Computed values

Task: estimate the MACE-MPA-0 (machine-learned potential) result for Sc2Ge2O7 (scandium pyrogermanate) in C2/c, monoclinic.
Answer: average volume per atom 12.8 Å3/atom

Q: What does r2SCAN+rVV10 give for CdSn2S3 in Cmmm?
A: The E_f is -0.55 eV atom⁻¹.

Q: What does PET-OMat-S (machine-learned potential) give for MAX-phase Ti2GaN?
A: The average volume per atom is 13.2 Å3/atom.

Q: What does GW (G₀W₀@r2SCAN) give for InAl4N2P3 in R3m, rhombohedral (+2% biaxial strain in the (0001) plane)?
A: The calculated lowest direct bandgap is 1.015 eV.

Task: estimate the DFT-PBEsol result for RbReO4 in I41/a (+2% biaxial strain in the (100) plane).
Answer: strain-induced change in total energy 1.244 meV/atom and mean biaxial stress (tension positive) 0.527 GPa

Task: estimate the vdW-DF-cx result for Ge6SSe4Te in Cm, monoclinic (at 3 GPa).
Answer: calculated energy gap 0.25 eV

Q: What does PET-OMat-S+D3(BJ) (machine-learned potential) give for C9H5F3MoO3 in P1 (at 8 GPa) (remark: without LO-TO splitting)?
A: The top zone-centre optical mode is 3290 cm⁻¹.
In experiments on C9H5F3MoO3 (P1) at ambient pressure, the highest zone-centre phonon is 3126 cm⁻¹ (ATR infrared spectroscopy).

Q: What does SCAN give for K4MgAsP in R3m, rhombohedral?
A: The effective mass of electrons is 0.24 m_0.

Task: estimate the DFT-HSE06 result for Li2MnSiSe4 in I-42m, tetragonal (+0.75% biaxial strain in the (001) plane).
Answer: out-of-plane strain normal to (001) -0.897 %

Task: estimate the DFT (LDA) result for Ag2CdSnTeS2Se in Cm (-1.2% uniaxial strain along [010]).
Answer: calculated energy gap 0.00 eV

Q: What does DFT-PBEsol give for Pd2Au2In3Sn in Pmm2, orthorhombic?
A: The E_f is -0.35 eV atom⁻¹.

Task: estimate the LMBJ result for MgAl10O16 in R3m, rhombohedral (-1.6% uniaxial strain along [1-100]).
Answer: calculated lowest direct bandgap 6.916 eV

Task: estimate the SevenNet-0 (machine-learned potential) result for Sc4Bi3Se in Cmmm (Immm order with 42% unlike pairs).
Answer: E_f -0.97 eV atom⁻¹

Task: estimate the DFT-PBEsol result for HfFeSi in P4/nmm, tetragonal (remark: without LO-TO splitting).
Answer: top zone-centre optical mode 421 cm⁻¹

Q: What does LDA+SOC give for Mg4Pd2GaAl in P-6m2, hexagonal?
A: The average DOS within approximately ±0.2 eV of the Fermi level is 0.321 states/eV per atom.

Task: estimate the DFT-PBEsol result for InAlSb2 in R3m (+2% biaxial strain in the (0001) plane) (remark: doubtful: the gap is so narrow that the bands may be inverted).
Answer: directional harmonic mean hole mass ⟨1/m_h*⟩⁻¹ 0.267 m_0

Q: What does DFT (LDA) give for TiPt4Cu in F-43m, cubic?
A: The average DOS within approximately ±0.2 eV of the Fermi level is 0.558 states/eV per atom.

Task: estimate the DFT-PBEsol result for Ag2CdSiS2Se2 in C2, monoclinic (-0.8% biaxial strain in the (001) plane).
Answer: effective mass of electrons 0.12 m_0

Q: What does SevenNet-l3i5 (machine-learned potential) give for HfNb4C5 in R-3m, rhombohedral?
A: The C44 is 198.1 GPa, the Poisson's ratio (Voigt–Reuss–Hill average) is 0.253, the longitudinal wave velocity of the polycrystalline aggregate is 7.576 km/s, the transverse elastic wave velocity in the polycrystal is 4.354 km/s and the Debye temperature from elastic wave velocities is 635.3 K.

Task: estimate the PET-OMat-S (machine-learned potential) result for Cd2Hg2Se3Te in R3m (remark: without LO-TO splitting).
Answer: top zone-centre optical mode 172 cm⁻¹

Q: What does optPBE-vdW give for Pt2VTeSe5 in Cm, monoclinic (remark: doubtful: it relaxed to a cell whose proportions differ from the given one's by over 8%)?
A: The average volume per atom is 23.3 Å3/atom.

Q: What does DFT-PBEsol give for In2STe2 in Imm2, orthorhombic?
A: The average volume per atom is 32.0 Å3/atom.

Q: What does DFT-PBEsol give for RbAgSiCl6 in P312 (remark: doubtful)?
A: The directional harmonic mean hole mass ⟨1/m_h*⟩⁻¹ is 4.219 m_0, the Poisson's ratio (Voigt–Reuss–Hill average) is 0.366, the longitudinal wave velocity of the polycrystalline aggregate is 2.856 km/s, the transverse elastic wave velocity in the polycrystal is 1.313 km/s and the Debye temperature from elastic wave velocities is 143.8 K.

Task: estimate the DFT-r2SCAN result for Cs2SrTe2O8 in R-3m, rhombohedral.
Answer: E_f -1.71 eV atom⁻¹